Computed values

Sn substituting for Sb in tetragonal In$_4$P$_2$AsSb (space group P$\bar{4}$2m, #111) (1 in 4) was studied in revTPSS (remark: doubtful: it includes the strain energy of another functional's geometry), where its energy of substitution equals 0.97 eV. Within revPBE, monoclinic YSc$_2$AlN$_4$ (space group Cm, #8) is found to have an effective mass of electrons of 0.27 m_e. Within PBEsol, the (001) surface of monoclinic Mg$_2$MnB$_6$ (space group C2/m, #12) (6.1 Å film) is found to have a surface energy γ of 2.01 J/m2. Within PBE+D2, a sheet of TiMoSe4 (space group Pmma) (1 layer) is found to have a density of electronic states g(E) within roughly 0.2 eV on either side of the Fermi level of 0.540 states/eV per atom. Within PBE, the (11$\bar{2}$0) surface of rhombohedral Au$_6$Cu (space group R$\bar{3}$m, #166) (4.4 Å film) is found to have an avg. NN distance r$_{NN}$ of 2.762 Å, a slab thickness between the outermost nuclei of 2.843 Å and a shortest interatomic distance d$_{min}$ of 2.434 Å. The (11$\bar{2}$0) surface of rhombohedral In$_2$PAs (space group R3m, #160) (8.5 Å film) was studied in PBEsol, where its surface energy γ equals 0.59 J/m2. Within r2SCAN+D3(BJ), monoclinic BiSb$_3$Se$_3$Te$_3$ (space group Cm, #8) is found to have an average volume per atom of 30.4 A^3/atom. Within LDA, cubic SmO (space group Fm$\bar{3}$m, #225) is found to have a maximum local spin moment of 6.061 Bohr magnetons. The (110) surface of CsCl-type potassium chloride (16.3 Å film) was studied in HSE06@PBE, where its calculated minimum vertical band gap equals 5.482 eV. Experiment gives bulk KCl (Fm-3m) a band gap of 8.5 eV. monoclinic TiBr$_2$Cl$_2$ (space group C2, #5) was studied in LDA (remark: doubtful: it includes the strain energy of another functional's geometry), where its formation energy referenced to the C2/c phases of TiCl$_4$ and TiBr$_4$ equals 3.266 meV atom⁻¹. Within PW91, the (001) surface of B20 nickel monosilicide (9.0 Å film) is found to have a work function Φ of 4.63 eV. When NiSi (Pnma) is measured, the work function is 4.82 eV. cubic CsPbBr3 (space group Pm-3m) was studied in PBE, where its calculated E$_g$ equals 1.67 eV. A (001) slab of HfVGe (about 7 Å thick (on the ordered crystal's own axes), with As for the outermost Ge) was studied in PBE, where its density of electronic states g(E) within roughly 0.2 eV on either side of the Fermi level equals 0.661 states/eV per atom. Within CHGNet 0.3.0 (machine-learned potential), the (11$\bar{2}$0) surface of wurtzite aluminum antimonide (8.8 Å film) is found to have a surface energy γ of 0.30 J/m2. monoclinic In$_4$AlSb$_5$ (space group Cm, #8) was studied in r²SCAN, where its a equals 15.18 Å, its unit-cell parameter b equals 4.589 Å, its c equals 11.21 Å, its ρ equals 5.357 g/cm³, its avg. NN distance r$_{NN}$ equals 2.772 Å and its β (conventional cell) equals 119.6 deg. The (11$\bar{2}$0) surface of trigonal Ga$_2$NP (space group P3m1, #156) (7.1 Å film) was studied in PBEsol, where its conduction band minimum below the vacuum level equals 4.34 eV.